DFT results

Q: What does LDA give for TiTa2Mo3 in Cmm2, orthorhombic?
A: The average volume per atom is 16 A^3/atom.

Q: What does PBEsol give for rock-salt LiBr in Fm-3m?
A: The average volume per atom is 20 A^3/atom.
Measurements on LiBr (Fm-3m) find a volume of 20.81 Å³/atom (diffraction).

Task: estimate the PBEsol result for Hf3VSi2 in Cmmm, orthorhombic.
Answer: average volume per atom 17 A^3/atom

Q: What does PET-OMAD-S (machine-learned potential) give for InAl3N3As in Pm, monoclinic (at 8 GPa)?
A: The average volume per atom is 13 A^3/atom.

Q: What does MACE-MPA-0 (machine-learned potential) give for ordered BeHg0.5Zn1.5Te3 in P3m1, trigonal?
A: The average volume per atom is 28 A^3/atom.

Task: estimate the PBEsol result for Ga3VO7 in R3m, rhombohedral (-1% biaxial strain in the (11-20) plane).
Answer: average volume per atom 12 A^3/atom

Q: What does PBEsol give for RuCu7 in P4/mmm, tetragonal?
A: The average volume per atom is 12 A^3/atom.

Q: What does HSE06+D3(BJ) give for AsNS2F6 in C2/m, monoclinic (at 0.5 GPa)?
A: The average volume per atom is 16 A^3/atom.

Task: estimate the PBEsol result for RuGa2 in Fddd, orthorhombic.
Answer: average volume per atom 14 A^3/atom

Q: What does r2SCAN give for Y2IrSi in Amm2?
A: The average volume per atom is 22 A^3/atom.

Q: What does BEEF-vdW give for V3In in Pm-3n, cubic?
A: The average volume per atom is 15 A^3/atom.

Q: What does HSE06 give for Ba2PdO4 in Cmmm, orthorhombic?
A: The average volume per atom is 19 A^3/atom.

Task: estimate the B3LYP result for Mg3BeSTe3 in R3m, rhombohedral.
Answer: average volume per atom 29 A^3/atom

Task: estimate the optPBE-vdW result for La2AsSe in P4/mmm, tetragonal.
Answer: average volume per atom 29 A^3/atom

Task: estimate the PET-OMat-S (machine-learned potential) result for ordered In0.6Ga0.2Al0.2N in R3m, rhombohedral.
Answer: average volume per atom 14 A^3/atom

Task: estimate the MACE-MPA-0 (machine-learned potential) result for Ba3MgO4 in Pmmm.
Answer: average volume per atom 19 A^3/atom

Q: What does rVV10 give for GeAsSe in Pnna, orthorhombic (+3% biaxial strain in the (001) plane)?
A: The average volume per atom is 27 A^3/atom.
When unstrained GeAsSe (Pnna) is measured, the volume is 24.94 Å³/atom (diffraction).

Task: estimate the MS-PBEl result for beta-HgS in F-43m.
Answer: average volume per atom 27 A^3/atom
Experiment gives it a volume of 25.05 Å³/atom (diffraction).

Q: What does optB88-vdW give for IrCuAl3 in I4mm, tetragonal?
A: The average volume per atom is 14 A^3/atom.

Q: What does rVV10 give for orthorhombic GeS in Pnma?
A: The average volume per atom is 22 A^3/atom.
In the lab, GeS (Pnma) shows a volume of 20.48 Å³/atom (diffraction).

Task: estimate the r2SCAN result for TaRu4CN4 in P3m1, trigonal.
Answer: average volume per atom 11 A^3/atom

Task: estimate the HSE06 result for RbCsI2O6 in Pm.
Answer: average volume per atom 20 A^3/atom

Task: estimate the MACE-MPA-0 (machine-learned potential) result for SnSi2Ge2O9 in C2.
Answer: average volume per atom 12 A^3/atom

Q: What does SOGGA give for Ra2LaPO6 in Fm-3m, cubic?
A: The average volume per atom is 14 A^3/atom.